Computed values

Calculations on AgCuMo5Ti (space group Pmm2, No. 25) with DFT-LDA yield a density of states within about 0.2 eV of the Fermi energy of 1.112 states/eV per atom.
Calculations on ordered Ti0.75Zr0.25 (space group P-6m2, No. 187) with HISS+SOC yield a density of states within about 0.2 eV of the Fermi energy of 0.494 states/eV per atom and a mean magnitude of the group velocity on the Fermi surface of 4.308 10⁵ m/s.
With HSE, we obtain for Cu3ZrS4 (space group I-42m, No. 121) a density of states within about 0.2 eV of the Fermi energy of 0.615 states/eV per atom.
Calculations on La2AsSe (space group P4/mmm, No. 123) with optPBE-vdW yield a density of states within about 0.2 eV of the Fermi energy of 0.441 states/eV per atom, a mean magnitude of the group velocity on the Fermi surface of 5.914 10⁵ m/s, a direction-averaged Drude plasma frequency of 3.829 eV, an intraband plasma frequency ω_p (E ∥ ab) of 3.809 eV, an unscreened plasma frequency along c of 3.869 eV and a directionally averaged resistivity–mean free path product of 21.14 10⁻¹⁶ Ω m².
Calculations on ordered In0.75Ga0.25Bi (space group P-43m, No. 215) with HSE yield a density of states within about 0.2 eV of the Fermi energy of 0.071 states/eV per atom.
Calculations on AuTa (space group P4/nmm, No. 129) (-2.4% uniaxial strain along [100]) with HSE yield a density of states within about 0.2 eV of the Fermi energy of 0.604 states/eV per atom, a mean magnitude of the group velocity on the Fermi surface of 5.313 10⁵ m/s and a longitudinal stress in uniaxial tension (+) or compression (−) of -5.080 GPa.
Calculations on TaTi2C3 (space group Immm, No. 71) with DFT-LDA yield a density of states within about 0.2 eV of the Fermi energy of 0.273 states/eV per atom.
Calculations on ErAuCu4 (space group F-43m) (-2.4% biaxial strain in the (001) plane) with GGA-PBEsol yield a density of states within about 0.2 eV of the Fermi energy of 1.372 states/eV per atom, a spin polarisation near the Fermi level of -58.44 %, a highest spin moment of any atom of 2.603 Bohr magnetons, an energy difference ΔE with respect to the unstrained lattice of 10.36 meV atom⁻¹ and an average in-plane normal stress (+ tensile, − compressive) of -5.093 GPa.
Calculations on ZnAgCu2 (space group P4mm, No. 99) with AM05 yield a density of states within about 0.2 eV of the Fermi energy of 0.289 states/eV per atom and a mean magnitude of the group velocity on the Fermi surface of 10.58 10⁵ m/s.
With DFT-LDA, we obtain for TaMoAu2 (space group Pmmm) (on the lattice of TaMoIr2) a density of states within about 0.2 eV of the Fermi energy of 0.923 states/eV per atom and a mean magnitude of the group velocity on the Fermi surface of 3.669 10⁵ m/s.
Calculations on ordered Zn0.75Cd0.25 (space group R-3m, No. 166) (on the lattice of Zn3In) with DFT-LDA yield a density of states within about 0.2 eV of the Fermi energy of 0.340 states/eV per atom.
With GGA-PBEsol, we obtain for hcp cobalt (-2% uniaxial strain along [1-100]) a density of states within about 0.2 eV of the Fermi energy of 0.850 states/eV per atom, a spin polarisation near the Fermi level of -61.76 %, a highest spin moment of any atom of 1.619 Bohr magnetons, an energy difference ΔE with respect to the unstrained lattice of 4.295 meV atom⁻¹ and a longitudinal stress in uniaxial tension (+) or compression (−) of -6.398 GPa. Experimentally, unstrained Co (P63/mmc) has an ordered moment of 1.71 μB (powder, for Co).